- MgGeN<sub>2</sub> (R-3m, No. 166), +0.5% axial strain in the [1-100] direction: r2SCAN volume 9.4 Å³ per atom
- KMnOSe (P4/nmm, No. 129): PBEsol+U+SOC (remark: not the ground state) total magnetic moment per atom 1.00 μB/atom
- RuZn<sub>4</sub>Cd<sub>2</sub> (I4/mmm, No. 139): HSE06 calculated bandgap energy 0.00 eV
- MgSnF<sub>6</sub> (R-3, No. 148): SevenNet-0 (machine-learned potential) bulk elastic modulus 18 GPa
- AuSbO<sub>2</sub> (P6<sub>3</sub>/mmc, No. 194): r2SCAN crystallographic density D<sub>x</sub> 8.456 g/cc, mean nearest-neighbor separation 2.099 Å, a-axis lattice constant 3.614 Å, lattice constant c 12.18 Å, ⟨d<sub>NN</sub>⟩ (Sb site, 6-fold coordination) 2.323 Å
- ZnInGaSe<sub>3</sub>Te (P1, No. 1), P1-ordered, unlike-pair fraction 67%: PET-OMat-S (machine-learned potential) speed of sound (shear waves, polycrystal) 1.894 km s⁻¹, Θ<sub>D</sub> (elastic) 204.5 K
- Fe2PbSi (P4/mmm): MACE-MPA-0 (machine-learned potential) (remark: doubtful: the cell is unstable against strain in DFT) C<sub>11</sub> 128.3 GPa, C<sub>12</sub> 70.59 GPa, C<sub>13</sub> 48.47 GPa, C<sub>33</sub> 121.2 GPa, C<sub>44</sub> -34.44 GPa
- AgAu2Al3In (Amm2): PET-OMAD-S (machine-learned potential) volume 17.5 Å³ per atom
- Ca<sub>4</sub>Sb<sub>2</sub>S (I-42d, No. 122), under biaxial strain of +1% in the (001) plane, other dimensions fixed: HSE06 calculated bandgap energy 1.78 eV
- ScGe2SbTe5 (P3m1): r2SCAN+rVV10 (remark: doubtful: two programs disagree under rev-vdW-DF2) average electron effective mass 0.38 m_e
- ScP (Pm-3m): PET-OMat-S (machine-learned potential) formation energy per atom -0.94 eV/atom; vs experiment: ScP (Fm-3m): formation enthalpy = -343 kJ/mol (298 K, Knudsen effusion at 1767-2209 K)
- rutile GeO2 (P42/mnm), +1% uniaxial strain along [100]: GW (G₀W₀@PBE) calculated min. direct gap 3.605 eV; vs experiment: unstrained GeO2 (rutile, P42/mnm): band gap = 4.6 eV
- NbMo<sub>3</sub>Se<sub>6</sub>Te<sub>2</sub> (P3m1, No. 156), P = 6 GPa: rev-vdW-DF2 density of states within about 0.4 eV of the Fermi energy 0.314 states/eV per atom
- Bi<sub>2</sub>WO<sub>6</sub> (Aea2, No. 41), (100) biaxial strain, ε = +1%: DD-RSH-CAM calculated min. direct gap 4.332 eV
- AuS<sub>2</sub>TaO<sub>7</sub> (Cmcm, No. 63): LDA (remark: doubtful: it includes the strain energy of another functional's geometry) formation energy per atom -1.65 eV/atom
- TiZrCN (P4/mmm, No. 123): PET-OMAD-S (machine-learned potential) shear modulus (VRH average) 159.6 GPa, VRH Young's modulus 390.3 GPa, C<sub>11</sub> 462.4 GPa, C<sub>12</sub> 179.2 GPa, C<sub>13</sub> 88.59 GPa, C<sub>33</sub> 477.2 GPa; vs experiment: TiZrCN (alloy, Fm-3m): Young's modulus = 430 GPa (sound velocity)